Computed values

According to hybrid DFT (HSE06), WRhPtNi (I-4m2) has a calculated band gap of 0.00 eV.
According to hybrid DFT (HSE06), α-UO₃ (No. 164) has a calculated band gap of 3.09 eV. Measurements on UO3 (P-3m1) find a band gap of 2.26 eV (film, UV-vis spectroscopy).
At the DFT (PBEsol) level, RhNi(1 0 0) (No. 141) (7.2 Å film) shows a calculated band gap of 0.00 eV.
At the v2-sregTM level, a (110) film of MgScZr2 (about 9 Å thick) shows a calculated band gap of 0.00 eV.
According to r2SCAN+D3(BJ), TiNbAl₃Pt₃ (No. 25) has a calculated band gap of 0.00 eV.
According to HISS+SOC, BaScTe₃ (No. 12) has a calculated band gap of 1.62 eV.
According to hybrid DFT (HSE06), IrCu(1 0 1) (No. 129) (10.1 Å film) has a calculated band gap of 0.00 eV.
At the hybrid DFT (HSE06) level, MgCu₂Zn₆ (No. 12) shows a calculated band gap of 0.00 eV.
According to hybrid DFT (HSE06), PbPo(1 1 0) (No. 225) (9.3 Å film) has a calculated band gap of 0.98 eV.
At the HSE12 level, Cd₂ZnS₃ (No. 8) shows a calculated band gap of 2.74 eV.
According to hybrid DFT (HSE06), Y5Rh2O12 (C2/m) (remark: doubtful) has a calculated band gap of 0.47 eV.
At the HISS level, Ru₃CuAl₂(112̄0) (No. 164) (4.2 Å film) shows a calculated band gap of 0.00 eV.